Computed values

In the lab, unstrained BeO (wurtzite, P63mc) shows a band gap of 10.6 eV. wurtzite BeO (space group P63mc) (+2% uniaxial strain along [1-100], other dimensions held) was studied in GW (G₀W₀@HSE06), where its computed smallest direct gap equals 10.96 eV.